1. NiGaPb2O6 (R3): PBEsol magnetic moment 0.20 μB per atom
2. UAu2 (Cmmm), +3% biaxial strain in the (001) plane: r2SCAN magnetic moment 0.00 μB per atom
3. Ru2Co3Ga (No. 65): r2SCAN-L magnetic moment 0.60 μB per atom
4. Rh5Co (No. 164), +1% biaxial strain in the (0001) plane, other dimensions held: r2SCAN magnetic moment 0.46 μB per atom
5. Ni3Fe (Pmmn), -3% biaxial strain in the (001) plane, other dimensions held: GAM magnetic moment 1.17 μB per atom; vs observed: unstrained Ni3Fe (Pm-3m): saturation moment per atom 1.183 μB (magnetic induction)
6. Nb2Mn2FeAl (Cmcm): MS0 magnetic moment 0.51 μB per atom
7. CoFe (No. 12): PBEsol magnetic moment 0.28 μB per atom; vs observed: CoFe (ordered CsCl type, Pm-3m): saturation moment per atom 2.5 μB (298 K, atomically ordered, approximate value)
8. AgCo4 (No. 87), +3% biaxial strain in the (001) plane, other dimensions held: PBEsol magnetic moment 1.35 μB per atom
9. MnPtCu2 (No. 123), at 2.5 GPa: r2SCAN magnetic moment 1.17 μB per atom
10. PuOs2Si2 (No. 139): HSE06 magnetic moment 1.01 μB per atom
11. HfPdMn (No. 107): PBEsol (remark: not the ground state) magnetic moment 1.06 μB per atom
12. Ti2Ag3 (No. 139): LDA magnetic moment 0.15 μB per atom
13. cobalt metal (No. 166): WC magnetic moment 1.63 μB per atom; vs observed: Co (phase not stated): saturation moment per atom 1.72 μB (saturation, low temperature)
14. CuMnO2 (No. 2), -1% uniaxial strain along [100]: mBJ magnetic moment 0.00 μB per atom
15. Ba4Sr6CoPd (Pmmm): PBEsol magnetic moment 0.05 μB per atom
16. Co3Ni4 (No. 139), +2.4% uniaxial strain along [001]: r2SCAN-L magnetic moment 1.08 μB per atom
17. FeGeOS (P4/nmm): PBEsol+SOC magnetic moment 0.89 μB per atom
18. MnCoNi4 (No. 47): PBEsol+SOC magnetic moment 0.96 μB per atom
19. FePd8 (No. 139), on the lattice of FeCo8: PBEsol magnetic moment 0.52 μB per atom
20. Fe2CoCuB4 (Imm2), -2.4% uniaxial strain along [100]: r2SCAN magnetic moment 0.27 μB per atom
21. SrLaVO4 (No. 65): HISS magnetic moment 0.29 μB per atom
22. AgFeSnSe4 (Imma), +2% biaxial strain in the (001) plane, other dimensions held: r2SCAN magnetic moment 0.14 μB per atom
23. InTiTe2 (No. 123): mBEEF magnetic moment 0.51 μB per atom
24. Ti3Co5 (No. 65): PBEsol magnetic moment 0.06 μB per atom